Computed values

| compound | space group | experiment | functional | result |
|---|---|---|---|---|
| AuPdZn₆ | C2/m, #12 | - | r2SCAN | reflectance at 450 nm 62 %; reflectance at 550 nm 71 %; reflectance at 633 nm 74 %; reflectance at 650 nm 74 % |
| Li2MnZr6Cl15 | I4/mmm | - | r2SCAN | number of electrons in occupied 3d states per Mn atom 5.9; manganese 3d band centre (filled states only, valence band top at zero) -1.37 eV; number of electrons in occupied 4d states per Zr atom 2.8; zirconium 4d band centre (filled states only, valence band top at zero) -2.82 eV; number of electrons in occupied 3p states per Cl atom 5.4; chlorine 3p band centre (filled states only, valence band top at zero) -4.52 eV |
| CaNiCuAs2 | I-4m2 | - | r2SCAN | magnitude of the Ni quadrupole coupling constant 5.43 MHz; highest Ni NQR frequency 2.72 MHz; zz component of the Cu electric-field-gradient tensor in its principal axis system 0.30 ×10²¹ V/m²; (Vxx − Vyy)/Vzz at the Cu site 0.00; magnitude of the Cu quadrupole coupling constant 1.61 MHz; highest Cu NQR frequency 0.806 MHz |
| C₅H₄Br₁₃Cu₅N | P-1, #2 | volume = 21.34 Å³/atom (295 K, diffraction) | r2SCAN+rVV10 | mean atomic volume 20.8 A^3/atom |
| Zr3Ni3Zn | Cmcm | - | r2SCAN | average Bader charge of Zr 1.40 e; average Bader charge of Ni -1.28 e; average Bader charge of Zn -0.35 e |
| Cu₂Sn₂Sr | C2/m, #12 | - | r2SCAN | ε2 at 3 eV excluding the intraband (Drude) term 15; ε2 at 5 eV excluding the intraband (Drude) term 6.4 |
| C₁₄H₂₀O₃ | P-1, #2 | - | r2SCAN+rVV10 | convex hull distance ΔE_hull 173 meV per atom; cohesive energy (E_coh) 4.62 eV per atom; density ρ 1.37 g cm⁻³ |
| CaSc₂Se₄ | P2/m, #10 | - | r2SCAN+rVV10 | average Bader charge of Ca 1.50 e; average Bader charge of Sc 1.81 e; average Bader charge of Se -1.28 e |